Calculated properties

PBE predicts that MnRuAs in P-62m (-3% biaxial strain in the (0001) plane) has a volume of 14.4 Å^3/atom. When unstrained MnRuAs (P-62m) is measured, the volume is 14.76 Å³/atom (diffraction).
PBEsol predicts that Ta in Im-3m (at 1.5 GPa) has a cell length a of 3.275 Å, a theoretical density of 17.11 g/cc, an average distance from each atom to its closest neighbor of 2.836 Å, a smallest first-neighbour distance of tantalum of 2.836 Å, a distance from Ta to its farthest first-shell neighbor of 2.836 Å and a ΔV/V of -0.698 %. As measured, Ta (Im-3m) at ambient pressure has a = 3.297 Å (polycrystal, arc melted) and a density of 16.65 g/cm³ (initial density of shock-compression samples).